Calculated properties

compound	space group	case	functional	remark	theoretical smallest direct gap [eV]	experimental value
MgZnO2	P-4m2	+2% biaxial strain in the (001) plane, other dimensions held	DFT-LDA	-	1.941	MgZnO2 (alloy, P63mc): band gap = 4.5 eV (film)
CeZr3O8	Amm2	-	DFT (PBEsol)	-	2.118	-
Os2GaP	P21	-	r2SCAN meta-GGA	-	0.390	-
bismuth vanadium tetraoxide	Cmmm	-	r2SCAN meta-GGA	doubtful: the gap is so narrow that the bands may be crossed or inverted	0.094	-
K4GaTaCl12	R-3m	on the lattice of K4InTaCl12	HSE06 hybrid DFT	-	2.704	-
K4AgAuBi2	C2/m	-0.5% biaxial strain in the (100) plane	HSE06@PBE	-	1.692	-
indium(II) sulfide	Pnnm	+2.4% biaxial strain in the (100) plane	DFT (PBE)	-	1.512	unstrained InS (Pnnm): smallest direct gap = 2.44 eV (single crystal, 300 K, optical measurements)
Ga3AlP4	Amm2	at 4.5 GPa	GW (G0W0 from PBEsol)	-	2.057	-
In3GaP4	Cm	+1.5% biaxial strain in the (001) plane	r2SCAN meta-GGA	-	0.750	In0.75Ga0.25P (P63mc): band gap = 1.6 eV (nanostructure, 10 K, photoluminescence assigned to band-to-band emission)
cassiterite (tin(IV) oxide)	-	-	HSE06 hybrid DFT	-	2.651	band gap = 3.6 eV (n-type)
GeSn5N8	F-43m	+1.5% uniaxial strain along [001]	r2SCAN meta-GGA	-	0.705	-
InGa3P4	Cm	-	DFT-LDA	-	1.069	-
YGaN2	R-3m	-	GW (G0W0 from PBE)	-	2.446	-
HfSSe	P3m1	-	GW (G0W0 from PBE)	-	2.507	-
Al4TeSe2S	-	sheet	DFT (PBE)	-	1.488	-
hexagonal lanthanum sesquioxide	P-3m1	-	HSE06 hybrid DFT	-	5.377	La2O3 (C-form, Ia-3): optical gap = 5.6 eV (film, onset of strong absorption, UV absorption edge)